Simulation summary

GGA-PBEsol gives orthorhombic AlBN2 in Pmn2_1 an atomic volume of 8 Å^3/atom.
PET-OMat-S (machine-learned potential) gives orthorhombic Hf2ZrGa3Al6 in Fmmm an atomic volume of 17 Å^3/atom.
PBE0 gives trigonal Li2BaS2 in P-3m1 a calculated band gap E_g of 4.5 eV.
SG4 predicts that tetragonal V3Mo5 in P4/mmm (-1.5% (001) biaxial strain) has a DOS within ~0.2 eV of E_F of 0.557 states/eV per atom, an E(ε) − E(0) of 10.23 meV atom⁻¹ and an average of the two in-plane principal stresses (tension taken as positive) of -7.789 GPa.
r²SCAN gives trigonal SrMoF6 in P312 a lattice parameter along the a axis of 5.391 Å, a lattice parameter c of 5.355 Å, a theoretical density of 3.666 g/cm3 and a mean nearest-neighbour distance of 2.019 Å.
MACE-MPA-0 (machine-learned potential) gives SrNiAuAg in R3m a bulk modulus K of 48 GPa.
GGA-PBEsol gives YAgS2 in Pmm2 (on the lattice of YAgSe2) a calculated band gap E_g of 0.4 eV.
HSE predicts that monoclinic YScO4 in Cm (at 9 GPa) has a calculated smallest valence-to-conduction band gap at the same k-point of 5.762 eV.
HSEsol predicts that orthorhombic Nb3V2Cr in Cmmm (+3.6% (001) biaxial strain) has a calculated band gap E_g of 0.0 eV.
HSE gives BaB2GeO6 in R-3 a calculated band gap E_g of 6.2 eV.
r²SCAN predicts that Mg3Hg2Se5 in I-4m2 has a harmonic mean of the directional hole effective masses of 0.404 mₑ.
HSE gives orthorhombic TiWPtAl3 in Amm2 (remark: without LO-TO splitting) a highest optical phonon frequency at Γ of 378 cm-1.
rMS-RPBEl gives tetragonal PbGe3 in I-42d (remark: doubtful: it includes the strain energy of another functional's geometry) a formation energy of 0.2 eV atom⁻¹.
r²SCAN predicts that Ag4SnSb in P4/mmm (remark: without LO-TO splitting) has a highest optical phonon frequency at Γ of 148 cm-1.
HSE predicts that rhombohedral TlMgZnBO3Br2 in R3 has a theoretical density of 4.009 g/cm3, a mean nearest-neighbour distance of 1.967 Å, a lattice parameter along the a axis of 4.977 Å, a lattice parameter c of 29.70 Å and an average nearest-neighbor distance at the 6-coordinate Tl site of 3.372 Å.
SevenNet-0 (machine-learned potential) gives tetragonal Ti2W in I4/mmm (remark: without LO-TO splitting) a highest optical phonon frequency at Γ of 253 cm-1.
DD-r2SCANH gives 2H-MoTe2 in P6_3/mmc (uniaxial strain ε = -0.5% along [0001]) a calculated band gap E_g of 1.1 eV. Measurements on unstrained MoTe2 (2H, P63/mmc) find a band gap of 0.88 eV (300 K, infrared measurement at ambient conditions).
DFT-LDA predicts that triclinic ordered Hf0.5Zr0.5SnSe4 in P-1 (remark: doubtful: it includes the strain energy of another functional's geometry) has a mixing enthalpy with respect to C2/m ZrSnSe4 and C2/m HfSnSe4 of 0.141 meV atom⁻¹.
GGA-PBEsol predicts that rhombohedral ZnPtH6 in R-3 has a C33 of 100.9 GPa, a C44 of 18.07 GPa, an isotropic Poisson ratio (VRH) of 0.232, a v_L (polycrystal) of 3.035 km s⁻¹, a polycrystalline transverse sound velocity of 1.793 km s⁻¹ and an elastic-constant Debye temperature T_D of 293.7 K.
RS-DDH gives cubic Sr6SnS8 in Fm-3m (cell parameters taken from Ca6SnS8) a calculated band gap E_g of 2.4 eV.
GGA-PBEsol gives ZrInSb2 in Amm2 an isotropic Poisson ratio (VRH) of 0.282, a v_L (polycrystal) of 4.179 km s⁻¹, a polycrystalline transverse sound velocity of 2.304 km s⁻¹ and an elastic-constant Debye temperature T_D of 264.4 K.
r²SCAN gives tetragonal LiSr2AuO4 in P4/mmm a formation energy of -2.1 eV atom⁻¹.
HSE predicts that Cs3TeO4H in P-43m has a calculated smallest valence-to-conduction band gap at the same k-point of 2.481 eV.
rev-vdW-DF2 gives Ga3BP3As in Amm2 an atomic volume of 19 Å^3/atom.
r²SCAN predicts that cubic NaScRuH6 in F-43m has a total (electronic + ionic) dielectric constant of 18.
r2SCAN+D3(BJ) predicts that AlTe in R-3m (started as C2/m) has a theoretical density of 4.096 g/cm3, a mean nearest-neighbour distance of 2.608 Å, a lattice parameter along the a axis of 4.092 Å, a lattice parameter c of 25.93 Å and a smallest separation between any aluminum atom and another atom of 2.541 Å.
r2SCAN+rVV10 gives rhombohedral graphite (C) (-3.6% (0001) biaxial strain) a lattice parameter along the a axis of 2.369 Å, a lattice parameter c of 9.904 Å, a theoretical density of 2.486 g/cm3, a mean nearest-neighbour distance of 1.368 Å, a minimum first-shell distance around C of 1.368 Å and a longest C bond length in the first coordination shell of 1.368 Å. As measured, unstrained C (graphite, rhombohedral (β), R-3m) has a = 2.46, c = 10.1 Å (hexagonal axes). As measured, unstrained C (lonsdaleite, P63/mmc) has a density of 3.51 g/cm³.
GGA-PBEsol predicts that tetragonal Cs2SeCl4Br2 in I4/mmm (+3% (001) biaxial strain) has an E(ε) − E(0) of 2.989 meV atom⁻¹ and an average of the two in-plane principal stresses (tension taken as positive) of 0.481 GPa.
GGA-PBEsol predicts that monoclinic Sn2PbSi5 in Cm has a formation energy of 0.2 eV atom⁻¹.
r2SCAN+D3(BJ) predicts that Bi2Te3 in Pnma has a formation energy of -0.2 eV atom⁻¹. Experiment gives Bi2Te3 (R-3m) a formation enthalpy of -0.16 eV/atom (298 K).
GGA-PBEsol gives tetragonal ordered Sc0.5Al0.5N in P-4m2 (at 4.5 GPa) a wavenumber of the lowest-lying optical phonon at the Brillouin zone centre (negative if imaginary) of 267.4 cm-1, an orientation-averaged phonon thermal conductivity at 300 K of 86.05 W/(m·K), a lattice thermal conductivity perpendicular to the c axis at 300 K of 101.4 W/(m·K), a κ_L along the c axis at 300 K of 55.31 W/(m·K) and a direction-averaged lattice contribution to the thermal conductivity at 300 K with every element isotopically pure of 86.12 W/(m·K).
PET-OMAD-S (machine-learned potential) gives trigonal TiRu2CN2 in P-3m1 a formation energy of -0.2 eV atom⁻¹.